Computed values

Crystal & Symmetry & Case & Method & Remark & Result & observed \\
\hline
PdPt & Fd$\bar{3}$m & - & LDA & - & ΔE relative to the R$\bar{3}$m configuration 1.042 meV per atom & - \\
InTe (indium monotelluride) & - & nanosheet, at the lattice parameters of InSe & PBE & - & electron affinity χ 3.80 eV & - \\
Al$_5$As$_6$B & P3m1 & - & LAK & - & volume 22.1 A^3/atom & - \\
CuNi3In2 & P-6m2 & - & MACE-MPA-0 (machine-learned potential) & - & K$_0$ 95 GPa & - \\
MoTa & Cmmm & at the lattice parameters of WMo & PBE & - & average nearest-neighbor distance ⟨d$_{NN}$⟩ 2.746 Å; avg. NN distance at the Ta site (8 neighbors) 2.747 Å & - \\
Pb$_2$Pd$_2$Yb & I4/mmm & - & PW91 & doubtful: the average over energy may be far from the value at the Fermi level itself, and can even change the other way & D(E) averaged from about 0.2 eV below to about 0.2 eV above E$_F$ 1.109 states/eV per atom & - \\
Ba2ZrSnO6 & P4/mmm & -2% uniaxial strain along [110] & PBEsol & - & unit-cell edge length a 5.810 Å; lattice constant c 4.189 Å; calculated density 6.819 g/cm3; average nearest-neighbor distance ⟨d$_{NN}$⟩ 2.224 Å; minimum first-shell distance around Zr 2.039 Å; longest Zr–neighbour distance in the first coordination sphere 2.094 Å & - \\
MgGeO$_3$ (magnesium metagermanate) & I4/mcm & at p = 7.5 GPa & PBE & - & volume 9.6 A^3/atom & MgGeO3 (C2/c) at ambient pressure: volume = 10.88 Å³/atom (293 K, diffraction) \\
frohbergite (iron ditelluride) & - & - & LDA & - & volume 20.5 A^3/atom & volume = 21.44 Å³/atom (diffraction) \\
AlGaN$_2$ & Pm & - & HSE06@PBE & - & calculated E$_g$ (direct) 3.645 eV & - \\
Al$_8$Co$_4$Hf & I4/mmm & - & PW91 & - & volume 13.8 A^3/atom & - \\
TiSiO4 & P63mc & +1% biaxial strain in the (0001) plane, other dimensions held & HSE06 & - & calculated E$_g$ (direct) 5.655 eV & - \\
BiSb$_3$Se$_2$Te$_4$ & - & nanosheet, uniaxial strain of +1.6% in the sheet plane, transverse to the shortest primitive vector & PBEsol & - & in-plane transverse strain -0.337 % & - \\
CdS$_2$Zn & P$\bar{4}$m2 & at the lattice parameters of CdZnSe$_2$ & Stillinger-Weber (force field) & - & K$_0$ 52 GPa & - \\
zinc blende indium(III) arsenide & F$\bar{4}$3m & +2% strain applied along the [111] axis & HSEsol & - & calculated E$_g$ (direct) 0.238 eV & unstrained InAs (cubic, F-43m): band gap = 0.36 eV (300 K) \\
Co$_6$FeMn & P4/mmm & - & PW91 & - & D(E) averaged from about 0.2 eV below to about 0.2 eV above E$_F$ 1.457 states/eV per atom; spin polarization ratio near the Fermi energy -18.15 %; maximum local spin moment 2.573 μB & - \\